Computed values

Crystal, Symmetry, Case, experimental value, Method, Result
intermetallic Tb2Ni2Sn, "P4/mbm, #127", -, -, DFT-r2SCAN, energy of formation -0.59 eV/atom
promethium iridium silicide (PmIrSi2), "Cmcm, #63", (001) slab, -, DFT-r2SCAN, surface energy 1.39 J/m2
calcium palladium arsenide (CaPd2As), "Pnma, #62", -, -, DFT-r2SCAN, density 7.35 g/cm³; energy above competing phases -6 meV/atom; cohesive energy 4.15 eV/atom; states at Fermi level 0.40 per eV per atom
intermetallic LaGa2, "P6/mmm, #191", -, "formation enthalpy -208 kJ/mol (give or take 0.025, by direct synthesis calorimetry)", r²SCAN+rVV10, energy of formation -0.82 eV/atom
HfTa3Ga2, Fmm2, -, -, DFT-r2SCAN, density 13.77 g/cm³; energy above competing phases 21 meV/atom; cohesive energy 6.34 eV/atom; states at Fermi level 0.51 per eV per atom
barium bismuth oxide (Ba2Bi2O5), "P21/c, #14", -, -, DFT-HSE06, calculated least direct gap 3.00 eV
lithium titanium oxide (LiTi2O4), "P-1, #2", -, -, r²SCAN+U, shear modulus 55 GPa; Young's modulus 139 GPa
Mg3HgS4, P-43m, Au on Mg's site, -, "r²SCAN, against HSE06's band edges", "defect's donor level, below the conduction-band bottom 2.18 eV; defect's acceptor level, above the valence-band top 1.41 eV; defect's deepest level, from the nearer band edge 1.41 eV; peak of the defect's emission 1.04 eV; defect's classical barrier to capture 0.52 eV"
bismuth magnesium oxide (BiMgO3), "R3, #146", "neutral O vacancy, under oxygen-rich conditions", -, DFT-r2SCAN, defect formation energy 1.80 eV
lanthanum nickel cobalt oxide (La2NiCoO6), "R-3, #148", -, -, DFT-HSE06, net moment 0.30 μB/atom
Th6Mn23-type Co23Hf6, -, -, -, DFT-r2SCAN, bulk modulus 181 GPa
platinum hafnium silicide (Pt2HfSi), "Cmcm, #63", -, -, DFT-PBEsol, net moment 0.00 μB/atom
Ge5Te6, "R-3m, #166", -, -, optB86b-vdW, volume 27.3 Å³/atom
WMoB, Fmmm, (100) surface, -, the study of adsorption in HSE06+D4 (starting from r²SCAN's structures), adsorption energy of H by HSE06+D4 -1.21 eV
K2Ge2O5, Cc, -, -, r²SCAN+rVV10, net moment 0.00 μB/atom
La8Ti7Sb8SiO48, P312, -, -, DFT-HSE06, energy of formation -2.68 eV/atom
LiAlO2, I41/amd, -, -, DFT-r2SCAN, depth of the self-trapped hole's level 1.91 eV; hole self-trapping energy 0.609 eV
Cr3Mg2SbS8, "R-3m, #166", -, -, DFT-r2SCAN, shear modulus 31 GPa; Young's modulus 82 GPa
olivine ScLiGeO4, -, -, -, DFT-HSE06, calculated band gap 5.93 eV
MoSeS, P-3m1, Sb on Se's site, -, "the study of a defect (r²SCAN+rVV10, against HSE06's band edges)", "defect's formation energy in mid-gap, under the growth that favours it 0.49 eV"
barium scandium oxide (BaScO3), "Pm-3m, #221", -, -, r²SCAN+rVV10, energy of formation -3.12 eV/atom
calcium yttrium sulfide (CaY2S4), "Pnma, #62", -, -, DFT-r2SCAN, volume 23.8 Å³/atom
palladium sulfide (Pd5S2), "C2/c, #15", (100) slab, -, RPBE, adsorption energy of O by RPBE 1.514 eV; adsorption energy of OOH by RPBE 4.24 eV; adsorption energy of O less that of OOH by RPBE -2.72 eV
LiNiSb, F-43m, -, -, DFT-r2SCAN, energy of formation -0.36 eV/atom
ordered PbZr0.125Ti0.875O4, "Fmm2, #42", -, -, DFT-HSE06, calculated band gap 2.62 eV
Li7TaO6, R3, -, -, TASK, calculated excess of the least direct gap over the band gap in TASK 0.20 eV
GeSb2S4, R3m, -, -, an optimally tuned hybrid (PBE-based), tuned share of exact exchange at short range 16.3 %; spread of the Wannier function that it's tuned on 3.30 Å²
Hf2N2S, P-3m1, -, -, DFT-r2SCAN, net moment 0.00 μB/atom
In3Te2Se2, C2/m, -, -, r²SCAN+rVV10, elongation of the equilibrium shape 1.22; flatness of the equilibrium shape 1.16; share of the equilibrium shape on its main form of face 29 %; mean surface energy of the equilibrium shape 0.363 J/m²; formation energy of a 5 nm particle -0.430 eV per atom; sphericity of the equilibrium shape 0.90
intermetallic ZrCu4Ag, "F-43m, #216", (111) slab, -, r²SCAN+rVV10, surface energy 2.05 J/m2
intermetallic Nd5Rh8Sn15, "Pm, #6", -, -, DFT-r2SCAN, energy of formation -0.72 eV/atom
lutetium gold oxide (LuAuO2), "R-3m, #166", -, -, DFT-HSE06, calculated least direct gap 3.54 eV; calculated band gap with spin-orbit coupling 3.25 eV; density 10.62 g/cm³; energy above competing phases 31 meV/atom